{"compound": "Ge2TeSe4S2", "space_group": "C2", "method": "rVV10", "lowest zone-centre optic mode frequency (negative when imaginary) [1/cm]": 56.74}
{"compound": "hafnium antimonide (HfSb2)", "space_group": "I4/mmm", "expt.": "HfSb2 (Pnnm): volume 24.00 Å³/atom (diffraction)", "method": "LAK", "V/N [A^3/atom]": 23.5}
{"compound": "potassium sodium phosphide (KNa2P)", "space_group": "Fm-3m", "method": "SevenNet-l3i5+D3(BJ) (machine-learned potential)", "lowest zone-centre optic mode frequency (negative when imaginary) [1/cm]": 127.9}
{"compound": "CdHg4Se4Te", "space_group": "I-4m2", "method": "HISS", "calculated Eg (direct) [eV]": 0.319, "directionally averaged hole effective mass (harmonic mean) [m0]": 0.082}
{"compound": "copper cadmium aluminum sulfide (CuCdAlS3)", "space_group": "Cm", "system": "+2% biaxial strain parallel to (001)", "method": "DSH", "calculated Eg (direct) [eV]": 2.627}
{"compound": "La6N2Se3S", "space_group": "C2", "method": "DFT-r2SCAN", "remark": "without LO-TO splitting", "highest phonon wavenumber at q = 0 (without LO–TO splitting) [1/cm]": 280}
{"compound": "LuNbS4", "space_group": "I41/a", "method": "r²SCAN+D3(BJ)-ATM", "conduction-band effective mass [m0]": 0.86}
{"compound": "L10 MnAl", "system": "+0.5% [100] uniaxial strain", "method": "DFT-r2SCAN", "net magnetization [μB per atom]": 1.35}
{"compound": "cadmium mercury zinc selenide (CdHgZn2Se4)", "space_group": "P3m1", "method": "r²SCAN+D3(BJ)+SOC", "conduction-band effective mass [m0]": 0.07}
{"compound": "Sn2AsI", "space_group": "R-3m", "method": "DFT-PBEsol", "lowest zone-centre optic mode frequency (negative when imaginary) [1/cm]": 57.26}
{"compound": "Sr-Mg-Tl compound SrMgTl2", "space_group": "Fm-3m", "method": "DFT (LDA)", "formation enthalpy [eV atom⁻¹]": -0.38}
{"compound": "In2Ga2S2TeSe", "space_group": "Pm", "method": "DFT-r2SCAN", "remark": "doubtful: it relaxed to a cell whose proportions differ from the given one's by over 8%", "formation enthalpy [eV atom⁻¹]": -0.58}